Computed values

We ran DFT-PBEsol on Ge2 Lu1 Mn2 in No. 69 and found that its calculated bandgap energy is 0.00 eV. We ran optB86b-vdW on Ag1 Cu1 Zr4 in No. 123 and found that its calculated bandgap energy is 0.00 eV. We ran DFT-HSE06 on Pb1 S4 Sn2 Zn1 in No. 8 and found that its calculated bandgap energy is 1.62 eV. When Al1 La1 Ni3 Zn1 in No. 10 is calculated with DFT-HSE06, the cell volume per atom is 15.7 Å³ per atom. When S1 Se1 Zr3 in No. 63 is calculated with DFT-PBEsol, the lowest Γ-point phonon frequency excluding acoustic modes (imaginary reported as negative) is 89.10 cm-1. When C54 RuAl$_2$ is calculated with rev-vdW-DF2 (remark: doubtful: the gap is so narrow that the bands may be crossed or inverted), the calculated bandgap energy is 0.12 eV. In the lab, it shows a band gap of 0.3 eV (polycrystal, 95% dense, Arrhenius fit of resistivity above 500 K). When VNIF3 in P-1 is calculated with rVV10, the heat of formation is -1.84 eV per atom. When Hg1 Na2 S3 Sn1 Te1 in No. 8 is calculated with DFT-HSE06, the calculated E$_g$^dir is 1.680 eV. When chalcopyrite ZnSiSb$_2$ is calculated with PET-OMAD-S (machine-learned potential), the lowest Γ-point phonon frequency excluding acoustic modes (imaginary reported as negative) is 60.73 cm-1, the average lattice thermal conductivity at room temperature is 19.48 W m⁻¹ K⁻¹, the κ$_L$ perpendicular to c at room temperature is 19.47 W m⁻¹ K⁻¹, the c-axis lattice thermal conductivity at room temperature is 19.51 W m⁻¹ K⁻¹ and the κ$_l$,avg (300 K, no isotope scattering) is 19.93 W m⁻¹ K⁻¹. We ran DFT-r2SCAN on Al1 N2 Sc1 in No. 115 ((110) plane strained biaxially by +1%) and found that its cell volume per atom is 12.5 Å³ per atom. We ran DFT-PBEsol on Ag1 Hf1 In1 Sn1 in No. 47 and found that its Poisson's ratio (Hill) is 0.337, its longitudinal wave speed c$_L$ in a polycrystal is 3.756 km/s, its speed of sound (shear waves, polycrystal) is 1.863 km/s and its θ$_D$ from the mean sound velocity is 228.6 K. When Au3 Bi1 In1 Sn1 in No. 146 (under +3.6% shear between [11$\bar{2}$0] and [1$\bar{1}$00]) is calculated with DFT-r2SCAN, the lowest Γ-point phonon frequency excluding acoustic modes (imaginary reported as negative) is 34.83 cm-1. We ran DD-r2SCANH on wurtzite ZnO in P63mc (-1.5% biaxial strain in the (10-10) plane) and found that its calculated bandgap energy is 3.36 eV. Measurements on unstrained ZnO (P63mc) find a band gap of 3.2 eV (bulk). We ran PBEsol+U on Cr1 Ga1 Nb1 O8 V1 in No. 8 and found that its highest spin moment of any atom is 2.973 Bohr magnetons. We ran r2SCAN+D3(BJ) on scandium sesquisulfide in No. 148 (at p = 1.5 GPa) (remark: without LO-TO splitting) and found that its highest optical phonon frequency at Γ is 370 cm-1. We ran HSE06+BSE on magnesium niobate in No. 12 (in the unit cell of MgV$_2$O$_6$) and found that its E$_b$^exc of the direct-exciton ground state is 1.716 eV, its energy of the lowest optically active exciton is 3.926 eV and its 589 nm refractive index with excitonic contributions included is 2.036. When copper(I) tetracyanoborate in No. 215 is calculated with DFT-PBEsol (remark: without LO-TO splitting), the highest optical phonon frequency at Γ is 2294 cm-1. We ran rVV10 on H4 In3 Te4 Tl1 in No. 1 and found that its lowest Γ-point phonon frequency excluding acoustic modes (imaginary reported as negative) is 27.55 cm-1. When boron phosphide in No. 187 (under uniaxial strain of -3% in the [1$\bar{1}$00] direction) is calculated with GLLB-SC, the calculated bandgap energy is 1.12 eV. As measured, unstrained BP (F-43m) has a band gap of 2.1 eV. When clausthalite (lead(II) selenide) (under +4.5% shear between [110] and [001]) is calculated with r2SCAN+rVV10, the lowest Γ-point phonon frequency excluding acoustic modes (imaginary reported as negative) is 28.47 cm-1. We ran DFT-HSE06 on Cd3 Hg2 S5 in No. 160 (under uniaxial strain of -2% in the [0001] direction) and found that its mean transverse normal strain is 0.597 %. We ran vdW-DF3-opt2 on K1 Li1 Mg1 Te2 in No. 156 and found that its bulk elastic modulus is 24 GPa. When Ga3 In1 O8 Zn2 in No. 166 is calculated with DFT-PBEsol, the elastic modulus C$_{33}$ is 319.5 GPa, the elastic modulus C$_{44}$ is 66.48 GPa, the Poisson's ratio (Hill) is 0.310, the longitudinal wave speed c$_L$ in a polycrystal is 6.574 km/s, the speed of sound (shear waves, polycrystal) is 3.448 km/s and the θ$_D$ from the mean sound velocity is 517.3 K. When Co7 Cu1 in No. 225 is calculated with PBEsol+SOC, the net magnetic moment μ is 1.40 μ_B/atom.